PET-OMat-S (machine-learned potential) run on Zr4Al2CN in P-3m1 finished: volume = 17.0 Å³ per atom
PBE run on α-BaSnP2O8 finished: theoretical smallest direct gap = 3.399 eV [measured: optical gap = 3.65 eV (UV absorption edge, UV-Vis absorption)]
PBEsol run on ordered Hf0.75Zr0.25O2 in Pmm2, (100) biaxial strain, ε = -0.8% finished: longest distance from O to its first shell of neighbours = 2.081 Å, strain normal to the (100) plane = 0.640 %
PBE+D3(BJ) run on TaPtS4 in P2/m finished: energy of formation = -0.68 eV per atom
PBE run on CdZnW2O8 in P2, +1.5% [001]/[010] shear strain finished: theoretical smallest direct gap = 2.914 eV
TPSS run on hcp Sc finished: theoretical band gap = 0.00 eV [measured: band gap = 0 eV (a metal, no gap)]
GW (G₀W₀@PBE) run on PbTiO2S in P4mm, under 10 GPa pressure finished: theoretical band gap = 1.74 eV
PBE run on face-centered cubic Mo finished: density of states within about 0.2 eV of the Fermi level = 1.197 states/eV per atom, mean Fermi velocity = 5.749 10⁵ m/s
TPSS run on ZrTi2NbN4 in Cmmm finished: density of states within about 0.2 eV of the Fermi level = 0.411 states/eV per atom
PBE run on Pb2WMoO8 in I-4, (100) biaxial strain, ε = +1.5% finished: energy relative to the unstrained cell = 1.322 meV/atom, mean in-plane stress, positive in tension = 1.058 GPa
LDA run on PbSiO4 in Cmmm finished: theoretical band gap = 0.00 eV
PBE+D3(BJ) run on NbW3Se8 in Imm2, (010) biaxial strain, ε = -2% finished: volume = 19.5 Å³ per atom
PBEsol run on AcN in P6_3mc, (0001) biaxial strain, ε = -0.75% finished: lowest optical phonon at the zone centre (negative if imaginary) = 58.10 cm⁻¹
LDA run on Ag3Cu3Sn2 in Pm, uniaxial [010] strain of -0.75% finished: volume = 15.5 Å³ per atom
MACE-MPA-0 (machine-learned potential) run on MnGeO3 in R3c, (0001) biaxial strain, ε = -3.6% finished: volume = 10.2 Å³ per atom [measured: unstrained MnGeO3 (Pbca): volume = 12.07 Å³/atom (diffraction)]
SevenNet-0 (machine-learned potential) run on VNi4Si10 in R-3m finished: elastic constant C44 = 24.50 GPa
SevenNet-0 (machine-learned potential) run on Hf3WC4 in R-3m, (11-20) biaxial strain, ε = +1.2% finished: energy relative to the unstrained cell = 4.604 meV/atom, mean in-plane stress, positive in tension = 5.093 GPa
r2SCAN run on AlFeO3 in R3c (remark: not the ground state) finished: net moment = 1.00 μB per atom [measured: AlFeO3 (orthorhombic, Pna21): saturation moment per atom = 0.08 μB (powder, approximate, spontaneous magnetization per Fe)]
PBEsol run on TaO2F in P4_2/mmc, (100) biaxial strain, ε = -0.8% finished: theoretical smallest direct gap = 2.481 eV [measured: unstrained TaO2F (Pm-3m): optical gap = 4.1 eV (powder, diffuse reflectance)]
rev-vdW-DF2 run on ordered Ta0.5Nb0.5S2 in P-6m2 finished: bulk modulus = 59 GPa
PBE run on Na2SO in P31m finished: lattice constant a = 7.176 Å, lattice constant c = 4.841 Å, density = 2.170 g/cm³, mean distance to the nearest neighbour = 2.056 Å
PET-OMat-S (machine-learned potential) run on In4AlSb5 in Cm finished: volume = 35.2 Å³ per atom
LDA run on GaBAsP in R3m, uniaxial [1-100] strain of -0.75% finished: lowest optical phonon at the zone centre (negative if imaginary) = 100.2 cm⁻¹
PBE run on ordered Zr0.5Hf0.5O2 in C2 finished: volume = 30.6 Å³ per atom
EDIP (force field) run on 6H-SiC, +5.4% [11-20]/[0001] shear strain finished: energy relative to the unstrained cell = 13.18 meV/atom, shear stress = 7.370 GPa
r2SCAN run on TiW in Pm-3m finished: volume = 15.9 Å³ per atom
PET-OMAD-S (machine-learned potential) run on ordered Ga0.2In0.8As in Cm finished: elastic Debye temperature = 239.4 K
PBEsol run on Re2Pb in I4/mmm finished: lowest optical phonon at the zone centre (negative if imaginary) = 25.40 cm⁻¹
GFN1-xTB (tight binding) run on bcc Pt finished: volume = 17.2 Å³ per atom [measured: Pt (Fm-3m): volume = 15.08 Å³/atom (diffraction)]
r2SCAN run on Lu2InGaO6 in P-6m2 finished: hole mass (harmonic mean over directions) = 1.289 m_e
PBE run on ordered Ge1.5Si1.5N4 in P-6, +3.6% (0001) biaxial strain, out-of-plane dimension fixed finished: energy relative to the unstrained cell = 42.61 meV/atom, mean in-plane stress, positive in tension = 15.44 GPa
PBEsol run on HfSn2SiO8 in Pmmm, (001) biaxial strain, ε = -2% finished: mean electron mass = 0.32 electron masses